CuPdCaGe2 (I-4m2, no. 119) by LDA → volume 17.3 Å³ per atom
1T-SnSSe, +3% [11-20] uniaxial strain, lateral dimensions fixed by r2SCAN+D3(BJ) → theoretical band gap 1.07 eV [experiment: SnSSe (alloy, P-3m1): band gap 1.59 eV (nanostructure, diffuse reflectance)]
HgCd4S4Te (Imm2, no. 44), -1% isotropic strain within the (001) plane by PBEsol (remark: without LO-TO splitting) → top optical phonon 276 cm⁻¹
TiZrSi (P4/nmm, no. 129) by PBEsol → volume 17.1 Å³ per atom
pyrochlore V2Lu2O7 (Fd-3m, no. 227), at a pressure of 3 GPa by r²SCAN → volume 10.9 Å³ per atom
YHfB4 (Pmmm, no. 47) by r²SCAN → bulk modulus 207 GPa
PbZr2GeS6Se2 (Cm, no. 8), at a pressure of 4.5 GPa by PBEsol0 → theoretical smallest direct gap 1.765 eV
AlNi2Si2 (P-3m1, no. 164) by HSE06 → volume 12.5 Å³ per atom
In2Mg2O5 (R3m, no. 160), uniaxial strain ε = -1.5% along [0001] by r²SCAN (remark: without LO-TO splitting) → top optical phonon 680 cm⁻¹
InZn2LiO4 (I-42m, no. 121) by G0W0+BSE → refractive index at 589 nm with excitons 2.082
Al2Ca2O5 (Fmmm, no. 69) by SCAN+rVV10 → mean electron mass 0.47 electron masses
Ru2Zn3Y (Cmmm, no. 65) by PET-OMat-S (machine-learned potential) → volume 17.0 Å³ per atom
MoZrSe3Te (P3m1, no. 156) by BEEF-vdW → volume 25.8 Å³ per atom
AlInSc2N4 (P4mm, no. 99), biaxially strained by +2.25% in the (001) plane, cell otherwise fixed by LDA → theoretical band gap 0.31 eV
Pt3W2 (I4/mmm, no. 139), using the Cr2Pt3 cell parameters by PBEsol → density of states within about 0.2 eV of the Fermi level 0.724 states/eV per atom
RhLiCs2Cl6 (P-3m1, no. 164) by r²SCAN → static permittivity 6.6